Computed values

1. LaLiSi (P63/mmc): GGA-PBEsol energy of formation -0.52 eV per atom
2. AlNbN2 (P3m1), fixed WAlN2 cell: GGA-PBEsol density of states within about 0.2 eV of the Fermi level 0.539 states/eV per atom, mean Fermi velocity 2.463 10⁵ m/s, Drude plasma energy (mean over directions) 3.129 eV, Drude plasma energy (in the basal plane) 3.160 eV, Drude plasma energy (along c) 3.067 eV, resistivity times mean free path, ρλ (mean over directions) 14.21 10⁻¹⁶ Ω m²
3. Hf2CN (P4/mmm): rSCAN density of states within about 0.4 eV of the Fermi level 0.198 states/eV per atom
4. dilithium oxide (Fm-3m): GW (G₀W₀@PBE) calculated smallest direct gap 7.884 eV
5. Zn2SSe (P3m1), (0001) in-plane biaxial strain of +1.6%: GGA-PBEsol transverse speed of sound in a polycrystal 2.525 km/s, elastic Debye temperature 303.4 K
6. HfZr2C2N (P3m1): GGA-PBEsol bulk modulus 250 GPa
7. cubic calcium difluoride, +0.5% axial strain in the [001] direction: HSE06@PBE calculated smallest direct gap 9.758 eV [experiment: unstrained CaF2 (Fm-3m): smallest direct gap 12.1 eV (far-UV reflectance)]
8. marcasite ferrous disulfide: GGA-PBEsol (remark: without LO-TO splitting) top optical phonon 484 cm⁻¹ [experiment: highest zone-centre phonon 455 cm⁻¹ (Raman scattering)]
9. AlGaN2 (R-3m): PET-OMat-S (machine-learned potential) volume 9.1 Å³ per atom
10. zinc-blende boron nitride, at 4 GPa: GGA-PBEsol (remark: without LO-TO splitting) top optical phonon 1062 cm⁻¹ [experiment: BN (F-43m) at ambient pressure: highest zone-centre phonon 1054 cm⁻¹]
11. magnesium germanium nitride (P3m1), (0001) in-plane biaxial strain of -0.8%: HSE calculated band gap 1.55 eV [experiment: MgGeN2 (Pna21): band gap 4.28 eV (film, optical transmittance)]
12. rock-salt strontium monosulfide (Fm-3m): GGA-PBEsol Poisson's ratio (Hill average) 0.233, longitudinal speed of sound in a polycrystal 5.166 km/s, transverse speed of sound in a polycrystal 3.049 km/s, elastic Debye temperature 336.5 K
13. fcc iridium, at 12 GPa: GGA-PBEsol density of states within about 0.2 eV of the Fermi level 0.873 states/eV per atom, mean Fermi velocity 8.164 10⁵ m/s, shear modulus (Hill average) 269.0 GPa, Young's modulus (Hill average) 672.8 GPa, elastic constant C11 730.0 GPa, elastic constant C12 309.2 GPa [experiment: Ir (Fm-3m) at ambient pressure: Young's modulus 520 GPa (291 K), C11 580 GPa (single crystal, 300 K); Ir (fcc, Fm-3m) at ambient pressure: shear modulus 210 GPa (293 K), C12 249 GPa]
14. AlCu2Ti (P4mm): r²SCAN bulk modulus 139 GPa
15. iridium(IV) oxide (P42/mnm): LAK density of states within about 0.2 eV of the Fermi level 0.478 states/eV per atom
16. antifluorite disodium telluride: r²SCAN volume 32.2 Å³ per atom [experiment: volume 32.60 Å³/atom (diffraction)]